Computed values

germanium (No. 96), (001)-plane biaxial strain: +1.5%; LAK; V/N: 23.1 A^3/atom [lab value: unstrained Ge (P43212): volume = 20.45 Å³/atom (diffraction)]
PdAg (No. 227); BEEF-vdW; V/N: 17.0 A^3/atom
sodium indate (No. 122); MACE-MPA-0 (machine-learned potential) (remark: doubtful: it relaxed to a cell whose proportions differ from the given one's by over 8%); V/N: 16.4 A^3/atom
CoPt8 (No. 139), 10 GPa; MEAM (force field); V/N: 14.3 A^3/atom
antiferroelectric potassium cyanide; DFT-PBEsol; V/N: 22.1 A^3/atom
WPd2Ag (No. 123); EAM (force field); V/N: 16.4 A^3/atom
Mo6RuAl (No. 200); vdW-DF-cx; V/N: 15.1 A^3/atom
Al4NP2As (No. 25), -0.5% [001] uniaxial strain; PET-MAD-S 1.6 (machine-learned potential); V/N: 17.9 A^3/atom
MgCo6P4 (P-6m2); DFT (LDA); V/N: 10.8 A^3/atom [lab value: volume = 11.62 Å³/atom (diffraction)]
Sr2ZrTiO6 (C2/m); DFT-HSE06; V/N: 12.8 A^3/atom
In3N2P (No. 156), +3% [11-20] uniaxial strain; r2SCAN+D4; V/N: 18.6 A^3/atom
Rh2Co3 (No. 139); DFT-PBEsol; V/N: 11.8 A^3/atom
In2Ga2AlSb5 (No. 119); HISS; V/N: 30.8 A^3/atom
B2Al4P5As (No. 156); DFT-HSE06; V/N: 17.9 A^3/atom
BaSrMgWO6 (No. 216), 5 GPa; SevenNet-0 (machine-learned potential); V/N: 13.0 A^3/atom
In3BN4 (No. 215), 9 GPa; DFT (LDA); V/N: 11.6 A^3/atom